DFT results

compound; space group; system; method; remark; result; lab value
ScHf5N4; C2/m, #12; -; DFT-r2SCAN; -; density of states within about 0.2 eV of the Fermi level 0.377 states/eV per atom; -
Pb2CdBr6; P-31m, #162; -; DFT-HSE06; -; calculated band gap 3.62 eV; -
SnSe; -; two-dimensional (2D) nanosheet, in-plane εxx = εyy = +1.5%; DFT-PBEsol; -; electron affinity 3.59 eV; -
SrMg2Au2Si2; R-3m, #166; -; DFT-HSE06; -; volume 20.7 Å³ per atom; -
Bi4Te4SeS; P2/m; -2.25% uniaxial strain along [010]; HSE06+D3; -; volume 31.8 Å³ per atom; -
Y2Co5Sb2; P4/mmm, #123; -; DFT-PBEsol; -; "density 7.952 g/cm³; mean distance to the nearest neighbour 2.580 Å; lattice constant a 4.262 Å; lattice constant c 8.231 Å; mean distance from the Sb site to its 4 nearest neighbours 2.447 Å"; -
Cs4InCuAs2; C2/m, #12; -; DFT-HSE06; doubtful: it includes the strain energy of another functional's geometry; formation energy -0.22 eV per atom; -
IrNi5; C2/m, #12; -; PBEsol+DMFT; -; "largest lasting moment of a d shell in the paramagnet 0.257 μB; largest instantaneous moment of a d shell 1.057 μB; mass enhancement of the quasiparticles 1.679"; -
Fe2MnPdNi4; P4/mmm, #123; -; SevenNet-0 (machine-learned potential); -; formation energy 0.01 eV per atom; -
Nb3Mo2Al; P4/mmm; -; MACE-MPA-0 (machine-learned potential); -; lowest optical phonon at the zone centre (negative if imaginary) 80.64 cm⁻¹; -
gamma''-NbNi3; I4/mmm, #139; biaxially strained by +1.5% in the (001) plane; SCAN; -; "density of states within about 0.2 eV of the Fermi level 0.411 states/eV per atom; mean Fermi velocity 4.129 10⁵ m/s"; -
YNi4B; P6/mmm; at 10 GPa; DFT-r2SCAN; -; volume 11.6 Å³ per atom; -
RuPt4NiAl4; Amm2, #38; -; DFT-PBEsol; -; formation energy -0.58 eV per atom; -
TlSbSeTe; R3m, #160; -; DFT-r2SCAN; doubtful: the gap is so narrow that the bands may be inverted; hole mass (harmonic mean over directions) 0.140 m_e; -
V4GaGe; P4/mmm, #123; -; PET-MAD-S 1.6 (machine-learned potential); -; volume 13.7 Å³ per atom; -
Ba2Zn2GeSn; P-6m2; -3% uniaxial strain along [0001]; DFT-r2SCAN; -; mean transverse strain 0.769 %; -
CaC4O4; I41/amd; -; DFT-HSE06; -; calculated band gap 5.51 eV; -
C4H4GaI3N2; P-1, #2; biaxially strained by -0.8% in the (001) plane; HSE06+D3(BJ); -; calculated band gap 3.30 eV; -
Mg2Sn5S5Se2; R3m, #160; biaxially strained by -0.8% in the (10-10) plane; MACE-MPA-0 (machine-learned potential); -; "energy relative to the unstrained cell 0.763 meV/atom; mean in-plane stress, positive in tension -0.635 GPa"; -
Ta; Im-3m; +1.12% shear strain between [001] and [110]; r2SCAN+rVV10; -; "density of states within about 0.2 eV of the Fermi level 1.275 states/eV per atom; mean Fermi velocity 6.146 10⁵ m/s; energy relative to the unstrained cell 0.512 meV/atom; shear stress 0.805 GPa"; -
BiAs7S12; Pm, #6; -; HSE06+D3(BJ); doubtful: it includes the strain energy of another functional's geometry; formation energy -0.23 eV per atom; -
Ba3Sn2O7; Cmmm, #65; -; DFT-HSE06; -; calculated smallest direct gap 3.613 eV; -
CeNi; Cmcm, #63; -; MACE-MPA-0 (machine-learned potential); doubtful: it relaxed to a cell whose proportions differ from the given one's by over 8%; bulk modulus 55 GPa; bulk modulus = 25 GPa (295 K, powder X-ray diffraction under pressure)
B6As5Sb; Cm; -1% biaxial strain in the (001) plane; DFT-PBEsol; -; mean electron effective mass 0.29 electron masses; -